DFT results

compound  space group  system  method  remark  result  measured
KYHfTiO₆  No. 216  at p = 8 GPa  PET-MAD-S 1.6 (machine-learned potential)  -  V/N 12.0 A^3/atom  -
LiCoN  No. 31  ε_biax = +4.5% in the (010) plane  DFT-PBEsol  -  electronic density of states near the Fermi level (within about 0.2 eV) 0.587 states/eV per atom; energy relative to the unstrained structure 21.70 meV per atom; mean in-plane stress σ_∥ (positive = tensile) 7.682 GPa  -
Nb  Im-3m  +0.8% biaxial strain in the (110) plane  DFT (r2SCAN)  -  V/N 18.1 A^3/atom  unstrained Nb (Im-3m): volume = 18.56 Å³/atom (diffraction)
YScGa₂N₄  No. 119  -  LMBJ  doubtful  orientationally averaged effective hole mass (harmonic average) 0.623 m_0  -